Calculated properties

Task: estimate the SCAN result for α-germanium selenide.
Answer: lattice constant a 11.075 Å, lattice constant b 3.801 Å and lattice constant c 4.615 Å
Experiment gives it a = 10.828, b = 3.834, c = 4.382 Å (orthorhombic Pnma, 300 K, Pnma setting, powder XRD, on the paper's own axes).

Q: What does OFR2 give for orthorhombic rhodium(III) sulfide (Rh$_{2}$S$_{3}$) [No. 60]?
A: The lattice constant a is 8.475 Å, the lattice constant b is 5.987 Å and the lattice constant c is 6.138 Å.
In the lab, it shows a = 8.462, b = 5.985, c = 6.138 Å (diffraction, on the paper's own axes).

Task: estimate the rVV10 result for rhombohedral cesium germanium tribromide.
Answer: lattice constant a 7.885 Å and lattice constant c 9.825 Å
In the lab, CsGeBr3 (R3m) shows a = 7.899, c = 9.998 Å (powder X-ray diffraction).

Task: estimate the LAK result for chalcopyrite ZnGeAs2 [I-42d].
Answer: lattice constant a 5.774 Å and lattice constant c 11.409 Å
In the lab, it shows a = 5.67, c = 11.14 Å (chalcopyrite).

Task: estimate the AM05 result for monoclinic KEuPSe$_{4}$ [No. 11].
Answer: lattice constant a 6.794 Å, lattice constant b 6.871 Å, lattice constant c 9.220 Å and cell angle β 107.66 degrees
Experiment gives it a = 6.847, b = 6.952, c = 9.044 Å (crystal structure refinement, on the paper's own axes).

Task: estimate the HSEsol result for scheelite-type europium(II) tungstate.
Answer: lattice constant a 5.376 Å and lattice constant c 11.736 Å
In the lab, it shows a = 5.411, c = 11.936 Å (scheelite type).

Task: estimate the optB88-vdW result for trigonal rubidium iron molybdate (RbFeMo$_{2}$O$_{8}$) [No. 164].
Answer: lattice constant a 5.728 Å and lattice constant c 7.356 Å
Experiment gives it a = 5.69, c = 7.48 Å.

Q: What does optB88-vdW give for chalcopyrite silver aluminum telluride?
A: The lattice constant a is 6.405 Å and the lattice constant c is 12.163 Å.
In experiments on it, a = 6.309, c = 11.85 Å (chalcopyrite, 298 K).

Task: estimate the r2SCAN+D4 result for cubic uranium trisilicide (USi$_{3}$) [No. 221].
Answer: lattice constant a 4.008 Å
In the lab, it shows a = 4.035 Å (Cu3Au type).

Task: estimate the r2SCANh result for iridium (Ir).
Answer: lattice constant a 3.831 Å
In the lab, Ir (Fm-3m) shows a = 3.84 Å (fcc, 298 K).

Q: What does B3LYP give for rhombohedral PtTe [No. 166]?
A: The lattice constant a is 4.037 Å and the lattice constant c is 21.455 Å.
Experiment gives it a = 3.953, c = 19.794 Å (single crystal, 200 K, single-crystal X-ray diffraction).

Task: estimate the SCAN result for orthorhombic PtSi [Pnma].
Answer: lattice constant a 5.580 Å, lattice constant b 3.603 Å and lattice constant c 5.879 Å
As measured, it has a = 5.61, b = 3.6, c = 5.95 Å (powder, X-ray diffraction, on the paper's own axes).